Computed values

- beta-Bi2Ti4O11: HSE06 average volume per atom 12.1 Å3/atom [expt.: volume = 12.24 Å³/atom (diffraction)]
- Ba2CuOsO6 (space group I4/mmm, tetragonal): r²SCAN, with independent particles extinction coefficient k of the film at 365 nm 1.33, n (film, λ = 365 nm) 2.27
- Ti5NbC5 (space group Cm, monoclinic): r2SCAN formation energy from the elements -0.96 eV/atom
- In4Se3 (space group Pnnm): r²SCAN+rVV10 average volume per atom 27.7 Å3/atom
- Gd7Ni2Te2 (space group Imm2, orthorhombic): r2SCAN density ρ 8.12 g cm⁻³, formation energy with respect to competing phases 8 meV/atom, cohesion energy 4.52 eV/atom, DOS at the Fermi level 0.76 per eV per atom
- KBi2 (space group Fd-3m), (111) surface: r²SCAN+rVV10 work function Φ 2.70 eV
- PrNi2Bi2 (103) (space group P4/nmm, tetragonal), non-spin-polarized: r²SCAN+rVV10 surface energy per unit area 0.97 J/m2
- Rh5Pt4 (space group I4/mmm): r2SCAN density ρ 16.58 g cm⁻³, formation energy with respect to competing phases 5 meV/atom, cohesion energy 5.57 eV/atom, DOS at the Fermi level 1.60 per eV per atom
- ordered InTe0.5S2.5 (space group P1, triclinic): r²SCAN+rVV10 average volume per atom 27.6 Å3/atom
- TaNbO2N2 (space group C2/m, monoclinic): r2SCAN net magnetic moment μ 0.00 μB/atom
- Ca4AsCl5 (space group C2/m, monoclinic): r²SCANh ion-clamped dielectric constant 3.27, lowest optical phonon frequency at Γ 59 cm⁻¹, wavenumber of the highest vibrational mode at the Brillouin zone center with TO–LO splitting 299 cm⁻¹
- MnZrO3 (space group R-3), temperature: 300: Boltzmann equation in r²SCAN+U r2SCAN+U average phonon linewidth-to-frequency ratio at 300 K 2.7 %, off-diagonal share of the phonon thermal conductivity at 300 K in an r2SCAN+U BTE calculation 6.17 %
- Fe7Al (space group Im-3m, cubic): r2SCAN average volume per atom 11.9 Å3/atom
- AgScSeS (space group R3m): r2SCAN ion-clamped dielectric constant (r²SCAN) 8.02
- AgMg2InTe4 (space group I-42m, tetragonal), carriers: holes: a thermal average over PBEsol's bands (fitted to HSE06's, with spin-orbit coupling) valence-band conductivity effective mass based on HSE06 bands 0.692 m_0
- Cs2ZrW3O12 (space group C2, monoclinic): r²SCAN+rVV10 average volume per atom 15.9 Å3/atom
- defect chalcopyrite CdGa2Te4: r2SCAN lattice thermal conductivity along the most conductive direction at 300 K (BTE, r2SCAN) 4.03 W/mK
- La3B2N4 (space group Immm, orthorhombic): phonons alone in r²SCAN, at 300 K electron MFP at 300 K (r²SCAN, incl. SOC correction if any) 14.7 nm, phonon-limited electrical resistivity at 300 K 31.81 micro-ohm cm
- YCu2O4 (space group C2/c, monoclinic): Boltzmann equation in the hybrid HSE06 (remark: without scattering by spins) ratio of maximum to minimum directional lattice thermal conductivity at 300 K from the Boltzmann transport equation with HSE06 1.17, κ_L along the lowest-κ direction at 300 K (HSE06, BTE) 15.12 W/mK, average κ_L at 300 K (HSE06, BTE) 16.83 W/mK
- LiNbO2 (space group P63/mmc, hexagonal), gap: own, wavelength: 589, thickness: 500: r²SCAN with independent particles and r²SCANh's gap, at 589 nm n at 589 nm (for ħω < direct E_g) 3.127, birefringence Δn at 589 nm for a photon energy below the direct gap 1.360
- ZnTe, temperature: 300, grain: 20: r2SCAN κ_L along c at 300 K (r2SCAN-BTE) 19.11 W/mK [expt.: thermal conductivity = 18 W/(m K) (300 K)]
- La2MnZrO6 (space group P21/c): r²SCAN+U thermal-conductivity-weighted median phonon mean free path Λ_50 at 300 K (Boltzmann transport, r2SCAN with Hubbard U) 33.9 nm, four-phonon contribution to the total scattering rate of heat-carrying phonons at 300 K (BTE, r2SCAN+U) 9.0 %
- Nb8RhSi2Sb4 (space group I-42m, tetragonal): r2SCAN average volume per atom 18.1 Å3/atom
- Sr4Rh (space group Cmce, orthorhombic): r²SCAN, for the best-conducting or the mean polarisation lowest plasmon energy for the electric field along the most conductive direction or averaged over directions 5.47 eV
- BaAg4Ge2 (space group Cmmm, orthorhombic): r2SCAN formation energy from the elements -0.22 eV/atom
- LaTi4N6 (space group Cmcm), (130) surface: r2SCAN work function Φ 2.63 eV
- ordered Mg0.25Cd0.75Se (space group I-42m, tetragonal), carriers: holes: PBEsol, with HSE06's band energies percentage of hole resistivity due to acoustic phonon scattering (rounded to the nearest 5%) 10 %, HSE06 valence-band density-of-states mass 1.18 m_0
- NbNi15Al4 (space group P4/mmm): r2SCAN formation energy from the elements -0.40 eV/atom
- Sr2ErNbO6 (space group P21/c): r2SCAN formation energy from the elements -3.42 eV/atom
- Na4Ca2MgGe2N6 (space group C2/m, monoclinic), temperature: 300, mass of: Ge, mass: 28.1: Boltzmann equation in r²SCAN, with Ge's mass set to 28.1 relative coherence contribution to the lattice thermal conductivity at 300 K (BTE, r2SCAN, one element's mass changed) 15.00 %, four-phonon contribution to the total scattering rate of heat-carrying phonons at 300 K with one element's mass modified (BTE, r2SCAN) 8.0 %, phonon MFP at 50% κ_L accumulation at 300 K from the r2SCAN BTE with the atomic mass of one element modified 16.3 nm, r2SCAN phonon thermal conductivity in the a direction at 300 K from Boltzmann transport theory with one element's mass artificially altered 5.10 W/mK, r2SCAN lattice thermal conductivity κ_lat in the b direction at 300 K from the Boltzmann transport equation with one element's mass altered 3.64 W/mK, κ_L along c at 300 K (r2SCAN BTE, mass of one atomic species changed) 4.95 W/mK
- YMgO (space group Cmce, orthorhombic): r2SCAN density ρ 3.41 g cm⁻³, formation energy with respect to competing phases 66 meV/atom, cohesion energy 5.02 eV/atom, DOS at the Fermi level 0.17 per eV per atom
- NiIrSi (space group Pnma), (210) surface, no spin: r2SCAN work function Φ 5.11 eV